Simulation summary

1. HfTa3C2 [P63/mmc, No. 194]: PBEsol theoretical band gap 0.00 eV
2. macedonite (TiPbO3), under biaxial strain of -1.6% in the (110) plane: GW (G0W0 from PBE) theoretical band gap 3.45 eV
3. ordered Mg0.25Zn0.75S [P3m1, No. 156], -3.6% strain along [0001], no Poisson relaxation: HSE06@PBE theoretical band gap 3.69 eV [measured: Mg0.25Zn0.75S (alloy, P63mc): band gap 3.95 eV (film, 300 K, optical transmission)]
4. TaAgO3 [R-3c, No. 167], +1.5% uniaxial strain parallel to [0001]: HSE06 theoretical band gap 3.13 eV
5. SnZnO2 [P4mm]: mBJ theoretical band gap 2.37 eV
6. ZrZnCSe [P3m1, No. 156]: HSE06@PBE theoretical band gap 1.22 eV
7. Ti2N2ClBr [Pmm2, No. 25], under biaxial strain of +1.5% in the (001) plane: LDA theoretical band gap 0.44 eV
8. Hg4Sb [R-3m, No. 166], pressurized to 1.5 GPa: PBE+D3(BJ) theoretical band gap 0.00 eV
9. InP, under biaxial strain of -1.5% in the (001) plane: GW (G0W0 from PBE) theoretical band gap 0.96 eV [measured: unstrained InP (zinc blende, F-43m): band gap 1.34 eV (300 K)]
10. NiPtFe2 [P3m1, No. 156]: PBEsol theoretical band gap 0.00 eV
11. MoBaS4 [I41/a, No. 88], -1% uniaxial strain parallel to [001]: HSE06@PBE theoretical band gap 2.04 eV
12. Zr2HfS6, two-dimensional (2D) nanosheet, +3% in-plane uniaxial strain perpendicular to the shortest lattice vector, other dimensions fixed: PBEsol theoretical band gap 1.11 eV
13. ordered AlAs0.75Sb0.25 [Amm2, No. 38]: HSEsol theoretical band gap 1.41 eV
14. ordered Ge0.5Si2.5N4 [I-4, No. 82], +0.75% uniaxial strain parallel to [110]: RPBE theoretical band gap 3.75 eV
15. ordered Hf0.75Zr0.25O2 [Amm2, No. 38], at the lattice parameters of Hf3TiO8: HSE06 theoretical band gap 6.18 eV
16. MgCdSTe [R3m, No. 160], under biaxial strain of +3% in the (10-10) plane: WC theoretical band gap 0.36 eV